Within r2SCAN+rVV10, Sc4AsTe3 [Cmmm] is found to have a bulk modulus of 73 GPa.
Within r2SCAN+rVV10, BaSi7P10 [P1] is found to have a bulk modulus of 62 GPa.
Within r2SCAN, triclinic PbAuO2 (lead gold oxide) [P-1, triclinic] is found to have a bulk modulus of 47 GPa.
Within r2SCAN+rVV10, triclinic AgBr2 (silver bromide) [P-1, triclinic] is found to have a bulk modulus of 20 GPa.
When BAs (F-43m) is measured, the bulk modulus is 148 GPa (cubic). c-boron arsenide was studied in PBEsol, where its bulk modulus equals 140 GPa.
Within r2SCAN, Ba3SnO5 [I4/mcm] is found to have a bulk modulus of 68 GPa.
Within r2SCAN, tetragonal intermetallic Th5Sc3 [P4/mmm, tetragonal] is found to have a bulk modulus of 56 GPa.
orthorhombic CuMnHfS4 (copper manganese hafnium sulfide) [Imma, orthorhombic] was studied in r2SCAN, where its bulk modulus equals 81 GPa.
K2AuP [Cmcm] was studied in r2SCAN, where its bulk modulus equals 25 GPa.
Within r2SCAN, orthorhombic SrSi6 (strontium silicide) [Cmcm, orthorhombic] is found to have a bulk modulus of 81 GPa.
Within r2SCAN, hexagonal intermetallic MoRu3 [P-6m2, hexagonal] is found to have a bulk modulus of 315 GPa.
Within r2SCAN, Ho2MgFe3 [R-3m] is found to have a bulk modulus of 71 GPa.
Within r2SCAN, orthorhombic intermetallic SrMgSn [Pnma, orthorhombic] is found to have a bulk modulus of 40 GPa.
trigonal GeSiTe3 [P-31m, trigonal] was studied in r2SCAN+rVV10, where its bulk modulus equals 31 GPa.
orthorhombic intermetallic SrMg4Pd [Pmma, orthorhombic] was studied in r2SCAN, where its bulk modulus equals 38 GPa.
Within r2SCAN+rVV10, trigonal LiZrSe2 (lithium zirconium selenide) [P-3m1, trigonal] is found to have a bulk modulus of 59 GPa.
CsCl-type TaMo was studied in r2SCAN, where its bulk modulus equals 241 GPa.
Within r2SCAN, YAu2Al [P63/mmc] is found to have a bulk modulus of 113 GPa.
Within r2SCAN+rVV10, Ac3Al2Sn2 [Immm] is found to have a bulk modulus of 57 GPa.
Within r2SCAN+rVV10, orthorhombic Sc2GaP (scandium gallium phosphide) [Cmcm, orthorhombic] is found to have a bulk modulus of 91 GPa.
In experiments on Li2O2 (P63/mmc), the bulk modulus is 94.77 GPa (powder, synchrotron XRD in a diamond anvil cell to 57 GPa). Within r2SCAN, Föppl-structure lithium peroxide is found to have a bulk modulus of 81 GPa.
Within PBEsol, Hf2NiGa3 [R-3m] is found to have a bulk modulus of 147 GPa.
tetragonal BeZnGe2As4 [I-42m, tetragonal] was studied in r2SCAN+rVV10, where its bulk modulus equals 76 GPa.
Within r2SCAN+U, Ba3Fe2O6 [I4/mmm] is found to have a bulk modulus of 105 GPa.
cubic Cu4HfTe4 (copper hafnium telluride) [P-43m, cubic] was studied in r2SCAN, where its bulk modulus equals 60 GPa.
Within r2SCAN+U, monoclinic Li4Al3Cr3Sb2O16 [Cm, monoclinic] is found to have a bulk modulus of 170 GPa.
Within r2SCAN, tetragonal intermetallic ZrPd2 [I4/mmm, tetragonal] is found to have a bulk modulus of 161 GPa.
Within r2SCAN+U, monoclinic K2CeMnO4 (potassium cerium manganese oxide) [P2/m, monoclinic] is found to have a bulk modulus of 84 GPa.
tetragonal PdSe (palladium(II) selenide) [P42/m, tetragonal] was studied in r2SCAN+rVV10, where its bulk modulus equals 109 GPa.
Within r2SCAN, tetragonal BeZnPb2As4 (beryllium zinc lead arsenide) [I-4, tetragonal] is found to have a bulk modulus of 58 GPa.
Within r2SCAN+rVV10, orthorhombic MgHg2S3 (magnesium mercury sulfide) [Imm2, orthorhombic] is found to have a bulk modulus of 61 GPa.
As measured, TiSi2 (Fddd) has a bulk modulus of 148.9 GPa (single crystal, Hill average of Nakamura's measured elastic constants). Within r2SCAN, C54 TiSi2 [Fddd] is found to have a bulk modulus of 149 GPa.